[DD-RSH-CAM] half-Heusler TiIrSb in F-43m, +2.4% uniaxial strain along [110], other dimensions held: theoretical band gap Eg = 1.48 eV [experimental value: unstrained TiIrSb (F-43m): optical gap 2.4 eV (diffuse reflectance)]